DFT results

| Compound | Symmetry | Case | Functional | Remark | Result | observed |
|---|---|---|---|---|---|---|
| TiNbSi₄ | F222, No. 22 | - | PW91 | - | DOS near EF (about ±0.4 eV) 0.277 states/eV per atom | - |
| PtPd2NiSi4 | Pm | - | PBE | - | mean atomic volume 14.6 Å3/atom | - |
| SnGe₃ | Pmn2₁, No. 31 | (100) face, 8.4 Å film, hydrogen-capped | PBE | - | conduction band minimum below the vacuum level 3.56 eV | - |
| MgZnO₂ | Pmn2₁, No. 31 | (100) face, 9.8 Å film | PBEsol | - | surface energy σ 1.25 J/m2 | - |
| Ba₂NaAgCu₂O₄ | P1̄, No. 2 | - | PBE | doubtful | b lattice parameter 6.391 Å; c-axis length 6.793 Å | - |
| ZrTaC2 | R-3m | P substituting for C, 1 in 14 | PET-OMAD-S (machine-learned potential) | - | substitution energy E_sub 0.96 eV | - |
| Ge₂PbSiN₄O₂ | P1, No. 1 | - | MACE-MPA-0+D3(BJ) (machine-learned potential) | doubtful: the cell and its end members may not have kept one structure | energy relative to the composition-weighted average of GeSiN₂O and GePbN₂O in their Cm forms -3.892 meV atom⁻¹ | - |
| HfN | P63/mmc | (10-10) surface, 10.9 Å film | LDA | - | DOS near EF (about ±0.2 eV) 0.386 states/eV per atom | - |
| Cd₃SeTe₂ | Imm2, No. 44 | (100) face, 9.0 Å film | WC | - | VBM depth below vacuum 5.46 eV | - |
| dhcp aluminium | P6₃/mmc, No. 194 | neutral Al self-interstitial, 36-atom cell | LDA | - | DOS near EF (about ±0.4 eV) 0.389 states/eV per atom | - |
| MgZrInC | P6̄m2, No. 187 | neutral antisite In on the Mg sublattice, 32-atom cell, from the pure elements | PET-OMat-S (machine-learned potential) | - | defect formation energy 0.87 eV | - |
| CdAg | P6̄m2, No. 187 | (112̄0) face, 6.0 Å film | PBEsol | - | work function Φ 4.20 eV | - |
| CuPt-ordered In2PAs | R3m | (11-20) surface, 6.3 Å film | HSE06@PBE | - | VBM depth below vacuum 5.37 eV | - |
| TiPN3 | Amm2 | neutral P vacancy, 30-atom cell | PBE | - | cell spin magnetic moment 1 Bohr magnetons; largest local magnetic moment (spin contribution) 0.349 Bohr magnetons | - |
| GaBN₂ | R3m, No. 160 | (112̄0) face, 5.8 Å film | PBEsol | - | average nearest-neighbor distance ⟨dNN⟩ 1.560 Å; vertical distance between the film's topmost and bottommost nuclei 4.872 Å; smallest interatomic separation 1.447 Å | - |
| K₂MgH₄ | I4/mmm, No. 139 | O replacing H (2-fold site), under +3.6% of biaxial strain in the (001) plane, 12.5% O | LDA | - | calculated maximum bandgap in the neighbourhood of the Fermi energy 3.004 eV; calculated E_gap (HOMO-LUMO) 0.000 eV | - |
| InGa₃Al₂As₆ | Pm, No. 6 | - | PBEsol | - | enthalpy of formation -0.32 eV atom⁻¹ | - |
| Sc₂GaN₃ | I4/mmm, No. 139 | - | WC | - | mh* (harmonic average over directions) 0.336 m0 | - |
| TiP-type ZrAs | P63/mmc | P substituting for As (site 1 of 2), 1 in 16 | MACE-MPA-0 (machine-learned potential) | - | substitution energy E_sub -0.63 eV | - |
| MgPbS₂ | Pmmn, No. 59 | (010) face, 8.5 Å film | HSE06@PBE | - | calculated smallest valence-to-conduction band gap at the same k-point 2.196 eV | - |
| CeZr₃O₈ | Pm3̄m, No. 221 | - | r2SCAN | - | enthalpy of formation -3.66 eV atom⁻¹ | - |
| WC-type niobium(III) nitride | P6̄m2, No. 187 | C replacing N, under -0.5% of biaxial strain in the (0001) plane, 1 in 27 | PW91 | - | DOS near EF (about ±0.4 eV) 0.166 states/eV per atom | - |
| NaIn₂ | P6/mmm, No. 191 | neutral B interstitial, 36-atom cell | PBE | - | DOS near EF (about ±0.4 eV) 0.405 states/eV per atom | - |
| MgV2O6 | C2/m | (110) surface, 9.8 Å film | PBE | doubtful: it includes the strain energy of another functional's geometry | surface energy σ 0.49 J/m2 | - |
| magnesium metasilicate | C2/m, No. 12 | - | PBEsol | without LO-TO splitting | ω_max(Γ) 992 cm^-1 | MgSiO3 (R-3): highest zone-centre phonon 802 cm⁻¹ (powder, 293 K, Raman spectroscopy) |
| t-hafnium(IV) oxide | - | neutral vacant Hf site, under +3% of biaxial strain in the (001) plane, 24-atom cell, O-rich | WC | doubtful: it includes the strain energy of another functional's geometry | defect formation energy 5.14 eV | - |
| CoNiSi₂ | Pmm2, No. 25 | (110) face, 4.3 Å film | PBE | doubtful: it includes the strain energy of another functional's geometry | surface energy σ 1.40 J/m2 | - |
| CsTlClI | P4mm | (110) surface, 3.5 Å film | PBE | - | calculated bandgap energy 2.89 eV | - |
| orthorhombic Ag₃Sn | - | (001) face, 10.5 Å film | optB88-vdW | - | DOS near EF (about ±0.2 eV) 0.308 states/eV per atom | - |
| B-type Sc2O3 | C2/m | (100) surface, 4.3 Å film | rigid-ion Morse (force field) | - | surface energy σ 1.56 J/m2 | - |
| TiMoN₂ | P3m1, No. 156 | - | PBEsol | - | cell parameter a 2.843 Å; c-axis length 11.02 Å | - |
| In2AlGaO6 | R3 | Zn substituting for In (site 2 of 2), 25% Zn | r2SCAN | - | cell spin magnetic moment 1 Bohr magnetons; largest local magnetic moment (spin contribution) 0.089 Bohr magnetons | - |